First-principles data

ordered Sc0.5Al0.5N [P4/mmm] by vdW-DF-C09 => volume per atom 10 Å^3/atom
manganese titanium tin oxide Mn4TiSnO8 [I-4m2] by PBE+U => volume per atom 12 Å^3/atom
SnMgSTe [R3m] by rev-vdW-DF2 => volume per atom 26 Å^3/atom
ordered Sn0.5Ge0.5Te [P4/mmm], +3% equibiaxial strain in (001) by AM05 => volume per atom 30 Å^3/atom
intermetallic AuCuSn2 [Imm2], ε_[010] = -0.5%, uniaxial by optB88-vdW => volume per atom 22 Å^3/atom
gallium aluminum phosphide Ga2AlP3 [P3m1], ε_[1-100] = +2.4%, uniaxial by PBE => volume per atom 21 Å^3/atom
VNbAs2Cl2 [P2/m], +1% equibiaxial strain in (010) by PET-OMat-S (machine-learned potential) => volume per atom 21 Å^3/atom
ruthenium germanide RuGe [P63/mmc], starting from the NiAs-type structure by PBEsol => volume per atom 15 Å^3/atom
6H-silicon carbide by MEAM (force field) => volume per atom 10 Å^3/atom; vs lab value: volume 10.36 Å³/atom (6-layer polytype, diffraction)
VTa2NbO8 [Pmmm] by PBEsol => volume per atom 11 Å^3/atom
lanthanum cobalt oxide La4Co3O10 [I4/mmm] by PBEsol => volume per atom 12 Å^3/atom
hexagonal barium bromide [P-62m] by PET-OMat-S (machine-learned potential) => volume per atom 35 Å^3/atom; vs lab value: BaBr2 (Pnma): volume 33.90 Å³/atom (diffraction)